Calculated properties

PET-OMat-S (machine-learned potential) gives Ti2V2W3 (#166) an atomic volume of 15.4 A^3/atom.
GGA-PBEsol predicts that BaCaAs2 (#189) has an atomic volume of 30.4 A^3/atom.
PET-MAD-S 1.6 (machine-learned potential) gives Zr2MoSi2 (#127) an atomic volume of 17.0 A^3/atom.
GGA-PBEsol predicts that Ti3RhPt2 (P4/mmm) has an atomic volume of 14.8 A^3/atom.
EAM (force field) predicts that W5Mo4 (#12) has an atomic volume of 15.9 A^3/atom.
SOGGA11 gives Cu2Al3 (P-3m1) an atomic volume of 15.7 A^3/atom.
GGA-PBEsol predicts that BaSr3Sb2O (#107) has an atomic volume of 30.9 A^3/atom.
r²SCAN+D3(BJ) predicts that ZnO (#62) has an atomic volume of 11.9 A^3/atom. Experiment gives ZnO (P63mc) a volume of 11.90 Å³/atom (298 K, diffraction).
SevenNet-0 (machine-learned potential) predicts that NbNiGe (#62) has an atomic volume of 14.5 A^3/atom.
GGA-PBEsol predicts that ScInO3 (#148) has an atomic volume of 13.1 A^3/atom.
MACE-MPA-0 (machine-learned potential) gives Ti2Nb2Mo2CoCu (P-4m2) an atomic volume of 15.3 A^3/atom.
rev-vdW-DF2 gives Sc8Se6TeS5 (#10) an atomic volume of 23.3 A^3/atom.